CaMnF2I2 (space group R-3m), on the lattice of CaHgF2I2 / DFT (PBE) / mean nearest-neighbour (NN) spacing: 2.333 Å / mean bond length between the Mn site and its 2 nearest neighbours: 2.566 Å
tetragonal Ni3Al2 (space group No. 123), +1.5% equibiaxial strain in (001) / DFT (PBEsol) / lattice constant a: 2.922 Å / lattice constant c: 13.56 Å / ρ_calc: 6.602 g/cc / mean nearest-neighbour (NN) spacing: 2.459 Å / shortest Al nearest-neighbour distance: 2.433 Å / longest center-to-vertex distance in the Al coordination polyhedron: 2.922 Å
cubic NaCu2 (space group No. 227) / PET-OMat-S (machine-learned potential) / volume: 15.7 Å³ per atom
orthorhombic MgGeF4 (space group No. 31) / PET-MAD-S 1.6 (machine-learned potential) (remark: doubtful: it includes the strain energy of another functional's geometry) / formation enthalpy: -2.83 eV atom⁻¹
tetragonal Mn2Cd2Sn (space group No. 81) / DFT (PBE) / volume: 20.9 Å³ per atom
orthorhombic TiO2 (space group No. 62) / DFT-LDA (remark: doubtful: it includes the strain energy of another functional's geometry) / formation enthalpy: -3.33 eV atom⁻¹; vs measured: TiO2 (P42/mnm): formation enthalpy -943.9 kJ/mol (298 K, CODATA review of thermochemical data)
AlB3N4 (space group P-43m) / HSE06@PBE / calculated minimum direct energy gap: 4.989 eV
trigonal GeGa2Sb2S7 (space group No. 156) / rVV10 / calculated minimum direct energy gap: 0.620 eV
TaVC (space group P-3m1) / RPBE (remark: doubtful: it includes the strain energy of another functional's geometry) / formation enthalpy: -0.53 eV atom⁻¹
rhombohedral MgMnC2O6 (space group No. 148) / HSE03 / calculated band gap: 5.08 eV
orthorhombic GeSi3O8 (space group No. 71), +1.5% equibiaxial strain in (001) / rigid-ion Morse (force field) / volume: 8.8 Å³ per atom
AgBiPCl, isolated sheet, both in-plane lattice constants changed by +1% / DFT (PBEsol) / strain energy: 0.331 meV/atom / avg. in-plane σ2D (tension > 0): 0.034 N/m
NaCuH2Te2 (space group Pccm) / DFT (PBE) / formation enthalpy: -0.10 eV atom⁻¹
4H-SiC, P = 5 GPa / DFT (PBE) / ε(0): 10.4; vs measured: SiC (4H, P63mc) at ambient pressure: static permittivity 9.7 (300 K)
trigonal Zn2SSe (space group No. 156), under biaxial strain of +2% in the (0001) plane, other dimensions fixed / Stillinger-Weber (force field) / strain energy: 9.371 meV/atom / mean in-plane stress (negative in compression): 3.401 GPa
cubic CoNiSi (space group No. 216) / DFT (PBE) / formation enthalpy: -0.05 eV atom⁻¹
orthorhombic GdZn3 (space group No. 47) / MACE-MPA-0 (machine-learned potential) (remark: not the ground state) / volume: 20.0 Å³ per atom
Cs2PbCdBr6 (space group P4/mmm) / PET-OMat-S (machine-learned potential) (remark: without LO-TO splitting) / highest phonon wavenumber at q = 0 (without LO–TO splitting): 150 cm^-1
tetragonal ZrCrN2 (space group No. 123) / PET-OMat-S (machine-learned potential) / Hill shear modulus: 125.7 GPa / aggregate Young's modulus Y (VRH): 312.2 GPa / elastic constant C11: 369.2 GPa / elastic constant C12: 124.6 GPa / elastic constant C13: 101.9 GPa / elastic constant C33: 420.6 GPa
orthorhombic Ta2O5 (space group No. 59) / DFT (PBEsol) / me*: 0.41 mₑ
SnBiSbTe4 (space group R3m) / DFT-LDA (remark: without LO-TO splitting) / highest phonon wavenumber at q = 0 (without LO–TO splitting): 147 cm^-1
trigonal Ge2Mn2O5 (space group No. 164) / rev-vdW-DF2 / lattice constant a: 2.869 Å / lattice constant c: 14.81 Å / ρ_calc: 5.271 g/cc / mean nearest-neighbour (NN) spacing: 2.040 Å
monoclinic OsRuAs4 (space group No. 10) / DFT (PBE) / calculated minimum direct energy gap: 0.769 eV
tetragonal PbHfO3 (space group No. 99) / DFT (PBE) / calculated band gap: 2.28 eV; vs measured: PbHfO3 (perovskite, Pbam): band gap 3.4 eV (optical measurement)
tetragonal HfCoGa5 (space group No. 123), same cell size and shape as YCoGa5 / DFT (PBEsol) / calculated band gap: 0.00 eV
K2MgCrF6 (space group I4/mmm), at 10 GPa / DFT (r2SCAN) / maximum site-projected spin moment: 3.747 μ_B
TaN (space group P63mc) / DFT (PBEsol) (remark: doubtful) / average band velocity magnitude at EF: 3.096 10⁵ m/s
monoclinic SnSi6C (space group No. 8) / hybrid DFT (HSE06) (remark: doubtful: the step to a band edge, which was taken from another method's bands, may not hold here) / calculated band gap: 0.00 eV
tetragonal Ba2ZrTaO6 (space group No. 123) / MACE-MPA-0 (machine-learned potential) (remark: without LO-TO splitting) / highest phonon wavenumber at q = 0 (without LO–TO splitting): 562 cm^-1
perovskite KMgF3 (space group Pm-3m), -1.5% uniaxial strain along [110] / HSE06@PBE / calculated minimum direct energy gap: 9.862 eV
TaB2 (space group P63/mmc), on the lattice of WB2 / PW91 / calculated band gap: 0.00 eV; vs measured: unstrained TaB2 (phase not stated): band gap 0 eV (metallic, no gap)
Mg2CdZnO4 (space group P4mm) / PW91 / formation enthalpy: -1.99 eV atom⁻¹